* rhombohedral SnAu₅ (R32, #155), ε_biax = +1.6% in the (10-10) plane, all other strains zero: r²SCAN computed bandgap energy 0.00 eV [measured: unstrained SnAu5 (R32): band gap = 0 eV (a metal, no gap)]
* orthorhombic TaBiSr₂O₆ (Amm2, #38), -2% (010) biaxial strain: LAK computed smallest valence-to-conduction band gap at the same k-point 2.241 eV
* monoclinic InLuSi₂O₇ (C2, #5): r²SCAN directionally averaged hole effective mass (harmonic mean) 3.084 m_0
* tetragonal PbBaF₄ (P4/nmm, #129): PBE+D3(BJ) computed smallest valence-to-conduction band gap at the same k-point 4.148 eV
* rhombohedral AlGaO₃ (R32, #155): GW (G0W0@PBEsol) computed smallest valence-to-conduction band gap at the same k-point 6.496 eV [measured: AlGaO3 (alloy, R-3c): band gap = 6.45 eV (film, XPS energy-loss onset)]
* trigonal PtCdSe₂ (P-3m1, #164): GGA-PBE E_form -0.21 eV per atom
* cubic TlO₄I (F-43m, #216): GGA-PBE (remark: doubtful) E_form -0.29 eV per atom
* Al4TeSe2S, sheet, +4% uniaxial strain in its plane, at right angles to a shortest lattice vector: r²SCAN (remark: without LO-TO splitting) maximum zone-center phonon frequency (no LO-TO splitting) 453 cm⁻¹